Calculated properties

* aluminium (Al): DFT (PBEsol) volume per atom 16.2 Å³/atom [lab value: volume 16.41 Å³/atom (diffraction)]
* ordered InP0.5As0.5 (P3m1): r²SCAN+D3(BJ) (remark: doubtful: it includes the strain energy of another functional's geometry) ΔEf -0.35 eV per atom
* titanium cobalt aluminum nitride (Ti4CoAlN2) (P-6m2), at 3 GPa: DFT (r2SCAN) electronic density of states near the Fermi level (within about 0.2 eV) 0.716 states/eV per atom
* ordered Ge0.5Si0.5C (P-6m2), P-6m2 order with 50% unlike pairs: rev-vdW-DF2 E − E(P-6m2 order, 0% unlike pairs) -24.59 meV atom⁻¹
* P2Te3 (Pnma), -3% biaxial strain in the (100) plane: PBE+D3(BJ) longest center-to-vertex distance in the Te coordination polyhedron 2.996 Å, lattice strain perpendicular to the (100) planes 2.540 %
* In2O3 (Pbcn): HSE06@PBE calculated min. direct gap 2.173 eV [lab value: In2O3 (cubic, Ia-3): band gap 2.8 eV (direct)]
* barium calcium zirconium oxide (BaCaZr2O6) (I-42m): DFT (r2SCAN) volume per atom 14.0 Å³/atom
* indium gallium aluminum arsenide (InGaAlAs3) (P3m1): DFT (PBE) bulk elastic modulus 57 GPa
* spinel cadmium thiochromite, spins alternating (001) planes: PBEsol+U (remark: doubtful: it includes the strain energy of another functional's geometry) energy relative to the FM-initialized state 54.74 meV per Cr atom
* strontium hafnium titanium oxide (Sr2HfTiO6) (P4/mmm), at 9 GPa: DFT (PBEsol) a 5.556 Å, lattice parameter c 3.958 Å, crystallographic density Dx 6.764 g/cm³, avg. NN distance rNN 2.105 Å, minimum first-shell distance around O 1.911 Å, longest center-to-vertex distance in the O coordination polyhedron 2.018 Å
* lanthanum vanadium trioxide (LaVO3) (R-3c): AM05 volume per atom 11.7 Å³/atom [lab value: LaVO3 (Pnma): volume 12.11 Å³/atom (diffraction)]
* ZnHgSeTe (R3m), +2.4% biaxial strain in the (0001) plane, other dimensions held: PET-OMAD-S+D3(BJ) (machine-learned potential) strain energy Es 11.70 meV atom⁻¹, mean in-plane stress σ∥ (positive = tensile) 2.680 GPa